hexagonal ZnS / Stillinger-Weber (force field) / G<sub>VRH</sub>: 22.24 GPa / Young's modulus E in the Hill approximation: 61.03 GPa / single-crystal elastic constant C11: 111.2 GPa / single-crystal elastic constant C12: 64.92 GPa / single-crystal elastic constant C13: 63.10 GPa / single-crystal elastic constant C33: 111.3 GPa [lab value: shear modulus 33.3 GPa (single crystal), Young's modulus 87.3 GPa (single crystal), C11 131.2 GPa, C12 66.3 GPa, C13 45 GPa (single crystal, ultrasonic), C33 140.8 GPa]
TiCo (Pm-3m), lattice parameters set to TiOs values / PET-OMat-S (machine-learned potential) / G<sub>VRH</sub>: 56.55 GPa / Young's modulus E in the Hill approximation: 147.3 GPa / single-crystal elastic constant C11: 216.3 GPa / single-crystal elastic constant C12: 78.14 GPa / single-crystal elastic constant C44: 49.46 GPa / Poisson's ratio (Hill): 0.302 [lab value: unstrained TiCo (Pm-3m): shear modulus 54 GPa, Young's modulus 143 GPa, C11 203 GPa (rectangular parallelepiped resonance), C12 129 GPa (rectangular parallelepiped resonance), C44 68 GPa (rectangular parallelepiped resonance)]
MgZnS2 (R3m) / MACE-MPA-0 (machine-learned potential) / G<sub>VRH</sub>: 23.84 GPa / Young's modulus E in the Hill approximation: 63.50 GPa / single-crystal elastic constant C11: 102.4 GPa / single-crystal elastic constant C12: 46.75 GPa / single-crystal elastic constant C13: 39.12 GPa / single-crystal elastic constant C33: 112.2 GPa
GaAlO<sub>3</sub> (Pm-3m) / MACE-MPA-0 (machine-learned potential) / G<sub>VRH</sub>: 72.25 GPa / Young's modulus E in the Hill approximation: 187.0 GPa / single-crystal elastic constant C11: 265.4 GPa / single-crystal elastic constant C12: 94.10 GPa / single-crystal elastic constant C44: 64.48 GPa / Poisson's ratio (Hill): 0.294
BeZnSeTe (P3m1) / PET-OMat-S (machine-learned potential) / G<sub>VRH</sub>: 31.48 GPa / Young's modulus E in the Hill approximation: 79.35 GPa / single-crystal elastic constant C11: 99.54 GPa / single-crystal elastic constant C12: 36.52 GPa / single-crystal elastic constant C13: 25.35 GPa / single-crystal elastic constant C33: 123.9 GPa
Sc<sub>2</sub>BN<sub>3</sub> (I4/mmm) / PET-MAD-S 1.6 (machine-learned potential) / G<sub>VRH</sub>: 87.12 GPa / Young's modulus E in the Hill approximation: 212.0 GPa / single-crystal elastic constant C11: 224.5 GPa / single-crystal elastic constant C12: 18.53 GPa / single-crystal elastic constant C13: 71.25 GPa / single-crystal elastic constant C33: 436.8 GPa
Si (Ia-3) / r2SCAN / G<sub>VRH</sub>: 76.12 GPa / Young's modulus E in the Hill approximation: 179.1 GPa / total energy with respect to the C2/m structure: 104.1 meV per atom / Poisson's ratio (Hill): 0.176 / Vickers hardness (empirical model): 11.49 GPa / v<sub>L</sub> (polycrystal): 8.748 km s⁻¹ [lab value: Si (Fd-3m): shear modulus 66.2 GPa, Young's modulus 160 GPa (300 K, nominal value), Poisson's ratio 0.28 (298 K), longitudinal speed of sound 9.04 km/s; Si (cubic, Fd-3m): Knoop hardness 1150 kgf/mm², or 11.28 GPa (298 K)]
Mg<sub>4</sub>GeSiO<sub>8</sub> (P3m1) / rigid-ion Morse (force field) / G<sub>VRH</sub>: 49.34 GPa / Young's modulus E in the Hill approximation: 128.7 GPa / single-crystal elastic constant C11: 145.8 GPa / single-crystal elastic constant C12: 80.88 GPa / single-crystal elastic constant C13: 64.84 GPa / single-crystal elastic constant C33: 311.9 GPa
Li<sub>2</sub>Cr<sub>3</sub>SeO<sub>8</sub> (R-3m) / PET-OMat-S (machine-learned potential) / G<sub>VRH</sub>: 68.39 GPa / Young's modulus E in the Hill approximation: 171.7 GPa / single-crystal elastic constant C11: 199.2 GPa / single-crystal elastic constant C12: 69.82 GPa / single-crystal elastic constant C13: 65.20 GPa / single-crystal elastic constant C33: 260.1 GPa
CuFeV<sub>4</sub>O<sub>12</sub> (P-1) / LDA / G<sub>VRH</sub>: 27.12 GPa / Young's modulus E in the Hill approximation: 66.41 GPa / maximum atom-resolved spin moment: 3.386 μB / Poisson's ratio (Hill): 0.224 / v<sub>L</sub> (polycrystal): 4.374 km s⁻¹ / polycrystalline transverse sound velocity: 2.608 km s⁻¹
Si2P2O (Cmc21) / SevenNet-l3i5 (machine-learned potential) / G<sub>VRH</sub>: 27.32 GPa / Young's modulus E in the Hill approximation: 62.28 GPa / Poisson's ratio (Hill): 0.140 / v<sub>L</sub> (polycrystal): 5.169 km s⁻¹ / polycrystalline transverse sound velocity: 3.345 km s⁻¹ / Debye temperature (elastic): 415.1 K
w-InN / PBE+D3(BJ) / G<sub>VRH</sub>: 51.66 GPa / Young's modulus E in the Hill approximation: 136.5 GPa / single-crystal elastic constant C11: 202.7 GPa / single-crystal elastic constant C12: 99.50 GPa / single-crystal elastic constant C13: 81.90 GPa / single-crystal elastic constant C33: 211.7 GPa [lab value: C12 104 GPa (wurtzite, 300 K); InN (P63mc): C11 225 GPa (film, grazing-incidence inelastic x-ray scattering), C13 108 GPa (film, grazing-incidence inelastic x-ray scattering), C33 265 GPa (film, grazing-incidence inelastic x-ray scattering)]
Ge<sub>2</sub>ZrSnO<sub>6</sub> (P4/mmm) / MACE-MPA-0 (machine-learned potential) / G<sub>VRH</sub>: 58.40 GPa / Young's modulus E in the Hill approximation: 155.9 GPa / single-crystal elastic constant C11: 243.7 GPa / single-crystal elastic constant C12: 151.1 GPa / single-crystal elastic constant C13: 89.93 GPa / single-crystal elastic constant C33: 270.1 GPa
LaAuIn (P-62m) / MACE-MPA-0 (machine-learned potential) / G<sub>VRH</sub>: 28.07 GPa / Young's modulus E in the Hill approximation: 73.63 GPa / single-crystal elastic constant C11: 94.64 GPa / single-crystal elastic constant C12: 38.16 GPa / single-crystal elastic constant C13: 57.93 GPa / single-crystal elastic constant C33: 92.08 GPa
half-Heusler LiAlGe / r2SCAN / G<sub>VRH</sub>: 57.20 GPa / Young's modulus E in the Hill approximation: 131.1 GPa / single-crystal elastic constant C11: 130.5 GPa / single-crystal elastic constant C12: 27.34 GPa / single-crystal elastic constant C44: 61.28 GPa
CoPtCu (P3m1) / EAM (force field) / G<sub>VRH</sub>: 50.05 GPa / Young's modulus E in the Hill approximation: 136.7 GPa / single-crystal elastic constant C11: 265.8 GPa / single-crystal elastic constant C12: 144.3 GPa / single-crystal elastic constant C13: 112.2 GPa / single-crystal elastic constant C33: 258.4 GPa